Simulation summary

Within a learned potential, on a structure that the potential relaxed and DFT didn't, Ni3MnO5 (space group P21/m) is found to have a volume by a learned potential, on a structure that it relaxed and DFT didn't of 9.66 Å³ per atom, a formation energy by a learned potential, on a structure that it relaxed and DFT didn't of -1.384 eV per atom and an energy above rivals by a learned potential, on a structure that it relaxed and DFT didn't of 89 meV per atom. Measurements on Li2GeO3 (Cmc21) find a volume of 10.66 Å³/atom (diffraction). Li2GeO3 (space group Imm2) was studied in a learned potential, on a structure that the potential relaxed and DFT didn't, where its volume by a learned potential, on a structure that it relaxed and DFT didn't equals 10.29 Å³ per atom, its formation energy by a learned potential, on a structure that it relaxed and DFT didn't equals -2.228 eV per atom and its energy above rivals by a learned potential, on a structure that it relaxed and DFT didn't equals 49 meV per atom. Within a learned potential, on a structure that the potential relaxed and DFT didn't, Be2Rb2C2O7 (space group R-3m) is found to have a volume by a learned potential, on a structure that it relaxed and DFT didn't of 12.22 Å³ per atom, a formation energy by a learned potential, on a structure that it relaxed and DFT didn't of -2.007 eV per atom and an energy above rivals by a learned potential, on a structure that it relaxed and DFT didn't of 266 meV per atom. SbBO4 (space group Cmcm) was studied in a learned potential, on a structure that the potential relaxed and DFT didn't, where its volume by a learned potential, on a structure that it relaxed and DFT didn't equals 9.71 Å³ per atom, its formation energy by a learned potential, on a structure that it relaxed and DFT didn't equals -1.934 eV per atom and its energy above rivals by a learned potential, on a structure that it relaxed and DFT didn't equals 68 meV per atom. La2V3N7 (space group Amm2) was studied in a learned potential, on a structure that the potential relaxed and DFT didn't, where its volume by a learned potential, on a structure that it relaxed and DFT didn't equals 12.11 Å³ per atom, its formation energy by a learned potential, on a structure that it relaxed and DFT didn't equals -0.934 eV per atom and its energy above rivals by a learned potential, on a structure that it relaxed and DFT didn't equals 239 meV per atom. Within a learned potential, on a structure that the potential relaxed and DFT didn't, Li6PN (space group P-6m2) is found to have a volume by a learned potential, on a structure that it relaxed and DFT didn't of 11.57 Å³ per atom, a formation energy by a learned potential, on a structure that it relaxed and DFT didn't of -0.525 eV per atom and an energy above rivals by a learned potential, on a structure that it relaxed and DFT didn't of 104 meV per atom. Within a learned potential, on a structure that the potential relaxed and DFT didn't, Cs3NiO6 (space group P-1) is found to have a volume by a learned potential, on a structure that it relaxed and DFT didn't of 22.23 Å³ per atom, a formation energy by a learned potential, on a structure that it relaxed and DFT didn't of -1.088 eV per atom and an energy above rivals by a learned potential, on a structure that it relaxed and DFT didn't of 30 meV per atom. OsGd2O7 (space group Cmcm) was studied in a learned potential, on a structure that the potential relaxed and DFT didn't, where its volume by a learned potential, on a structure that it relaxed and DFT didn't equals 13.42 Å³ per atom, its formation energy by a learned potential, on a structure that it relaxed and DFT didn't equals -2.273 eV per atom and its energy above rivals by a learned potential, on a structure that it relaxed and DFT didn't equals 101 meV per atom. CuNd2Li (space group Fm-3m) was studied in a learned potential, on a structure that the potential relaxed and DFT didn't, where its volume by a learned potential, on a structure that it relaxed and DFT didn't equals 23.59 Å³ per atom, its formation energy by a learned potential, on a structure that it relaxed and DFT didn't equals 0.054 eV per atom and its energy above rivals by a learned potential, on a structure that it relaxed and DFT didn't equals 132 meV per atom. Na7LiGe2O8 (space group P1) was studied in a learned potential, on a structure that the potential relaxed and DFT didn't, where its volume by a learned potential, on a structure that it relaxed and DFT didn't equals 12.49 Å³ per atom, its formation energy by a learned potential, on a structure that it relaxed and DFT didn't equals -1.966 eV per atom and its energy above rivals by a learned potential, on a structure that it relaxed and DFT didn't equals 51 meV per atom. Within a learned potential, on a structure that the potential relaxed and DFT didn't, In2CoLi (space group Fm-3m) is found to have a volume by a learned potential, on a structure that it relaxed and DFT didn't of 15.83 Å³ per atom, a formation energy by a learned potential, on a structure that it relaxed and DFT didn't of -0.147 eV per atom and an energy above rivals by a learned potential, on a structure that it relaxed and DFT didn't of 46 meV per atom. In the lab, MgH8SO8 (P21/c) shows a volume of 8.84 Å³/atom (diffraction). In the lab, MgH8SO8 (P21/c) shows a formation enthalpy of -596.7 kcal/mol (298 K). MgH8SO8 (space group P1) was studied in a learned potential, on a structure that the potential relaxed and DFT didn't, where its volume by a learned potential, on a structure that it relaxed and DFT didn't equals 8.92 Å³ per atom, its formation energy by a learned potential, on a structure that it relaxed and DFT didn't equals -1.497 eV per atom and its energy above rivals by a learned potential, on a structure that it relaxed and DFT didn't equals 23 meV per atom. Co2ZnNa2O5 (space group C2/m) was studied in a learned potential, on a structure that the potential relaxed and DFT didn't, where its volume by a learned potential, on a structure that it relaxed and DFT didn't equals 9.32 Å³ per atom, its formation energy by a learned potential, on a structure that it relaxed and DFT didn't equals -1.612 eV per atom and its energy above rivals by a learned potential, on a structure that it relaxed and DFT didn't equals 36 meV per atom. Within a learned potential, on a structure that the potential relaxed and DFT didn't, Al2TlTeBr5 (space group P1) is found to have a volume by a learned potential, on a structure that it relaxed and DFT didn't of 33.02 Å³ per atom, a formation energy by a learned potential, on a structure that it relaxed and DFT didn't of -1.102 eV per atom and an energy above rivals by a learned potential, on a structure that it relaxed and DFT didn't of 25 meV per atom. AlNaGe2O6 (space group R3) was studied in a learned potential, on a structure that the potential relaxed and DFT didn't, where its volume by a learned potential, on a structure that it relaxed and DFT didn't equals 9.27 Å³ per atom, its formation energy by a learned potential, on a structure that it relaxed and DFT didn't equals -2.281 eV per atom and its energy above rivals by a learned potential, on a structure that it relaxed and DFT didn't equals 143 meV per atom. Mo3K7S9 (space group P-6) was studied in a learned potential, on a structure that the potential relaxed and DFT didn't, where its volume by a learned potential, on a structure that it relaxed and DFT didn't equals 25.42 Å³ per atom, its formation energy by a learned potential, on a structure that it relaxed and DFT didn't equals -1.042 eV per atom and its energy above rivals by a learned potential, on a structure that it relaxed and DFT didn't equals 76 meV per atom.